Calculated properties

DFT (PBEsol) predicts that BaLaAg2Sb2 (space group P-3m1) has a lowest optical phonon at the zone centre (negative if imaginary) of 59.14 cm⁻¹, a resistivity from phonons at 300 K (in the basal plane) of 69.15 μΩ cm, a resistivity from phonons at 300 K (along c) of 463.8 μΩ cm, an electron-phonon coupling constant λ of 0.483 and an electrons' mean free path at 300 K of 3.248 nm. DFT (r2SCAN) gives ordered ZnSn0.5Si0.5As2 (space group I-42m, no. 121) (under 0.5 GPa pressure) a calculated smallest direct gap of 0.430 eV. PET-OMat-S (machine-learned potential) gives ordered Mg0.25Cd0.5Hg0.25O (space group R3m, no. 160) an elastic constant C44 of 15.25 GPa, a Poisson's ratio (Hill average) of 0.393, a longitudinal speed of sound in a polycrystal of 4.203 km/s, a transverse speed of sound in a polycrystal of 1.766 km/s and an elastic Debye temperature of 235.5 K. In experiments on unstrained AgInTe2 (I-42d), the highest zone-centre phonon is 168 cm⁻¹ (far-infrared reflectivity). DFT (PBEsol) gives silver indium telluride (AgInTe2) (space group I-42d, no. 122) (+1.5% strain applied along the [110] axis) (remark: without LO-TO splitting) a highest zone-center phonon frequency of 163 cm-1. hybrid DFT (HSE06) predicts that HfW2N3 (space group R32) has a calculated band gap of 0.00 eV. DFT (LDA) predicts that PtZn3 (space group I4/mmm) has a volume of 13.1 Å³/atom. DFT (r2SCAN) predicts that NiCuAl (space group Cmcm) (+2.4% biaxial strain in the (010) plane) has a lowest optical phonon at the zone centre (negative if imaginary) of 78.94 cm⁻¹. DFT (LDA) gives GaAlSrB2O7 (space group R3, no. 146) (ε_biax = +3% in the (0001) plane) a calculated band gap of 4.06 eV. hybrid DFT (HSE06) predicts that Ni4Fe (space group I4/m, no. 87) has a calculated band gap of 0.00 eV. DFT (PBEsol) predicts that WTiNa2N4 (space group I-4, no. 82) has an elastic constant C44 of 45.00 GPa, a highest zone-centre vibration of the computed cell of 979.5 cm⁻¹, a Poisson's ratio (Hill average) of 0.284, a longitudinal speed of sound in a polycrystal of 5.012 km/s, a transverse speed of sound in a polycrystal of 2.752 km/s and an elastic Debye temperature of 373.0 K. DFT (r2SCAN) gives Cu2NdGe2 (space group I4/mmm, no. 139) (remark: without LO-TO splitting) a highest zone-center phonon frequency of 238 cm-1. DFT (r2SCAN) predicts that 4H-silicon carbide (space group P63mc, no. 186) (ε_biax = -0.5% in the (11-20) plane) has a strain normal to the (11-20) plane of 0.153 %. Experiment gives ZnSnP2 (I-42d) a band gap of 1.66 eV (298 K, direct). hybrid DFT (HSE06) predicts that ZnSnP2 (space group P-4m2) has a calculated band gap of 1.34 eV. TM gives RuTiCN (space group Pmm2, no. 25) a volume of 9.8 Å³/atom. WC predicts that Au3Pt2Ba (space group Cmmm, no. 65) has a formation energy of -0.48 eV/atom. DFT (r2SCAN) predicts that InTiSb (space group P4/nmm, no. 129) has a resistivity times mean free path, ρλ (along c) of 13.13 10⁻¹⁶ Ω m². DFT (r2SCAN) gives Sc3Y2N5 (space group C2/m, no. 12) (remark: doubtful) a mean electron effective mass of 0.23 m_e. DFT (r2SCAN) gives CoPt2Fe2 (space group I4mm) a calculated band gap of 0.00 eV. DFT (PBEsol) predicts that Rh2SrP2 (space group P3221, no. 154) has an elastic constant C44 of 68.88 GPa, a Poisson's ratio (Hill average) of 0.310, a longitudinal speed of sound in a polycrystal of 5.552 km/s, a transverse speed of sound in a polycrystal of 2.913 km/s and an elastic Debye temperature of 369.8 K. PBEsol+D3(BJ) predicts that InSnAs (space group F-43m) has a lowest optical phonon at the zone centre (negative if imaginary) of 66.11 cm⁻¹. WC predicts that La3N2S (space group P-3m1) has a calculated band gap of 0.00 eV. hybrid DFT (HSE06) gives ordered GaP0.75As0.25 (space group P-43m, no. 215) (fixed Ga4P3Sb cell) a calculated smallest direct gap of 1.829 eV. PET-OMat-S (machine-learned potential) predicts that ordered Sn0.25Ge0.625Si0.125 (space group P3m1, no. 156) (+3% strain applied along the [0001] axis) (remark: without LO-TO splitting) has a highest zone-center phonon frequency of 340 cm-1. MACE-MPA-0 (machine-learned potential) gives ordered Ga0.5Al1.5PBi (space group R3m, no. 160) (ε_biax = -1.5% in the (0001) plane) (remark: without LO-TO splitting) a highest zone-center phonon frequency of 415 cm-1.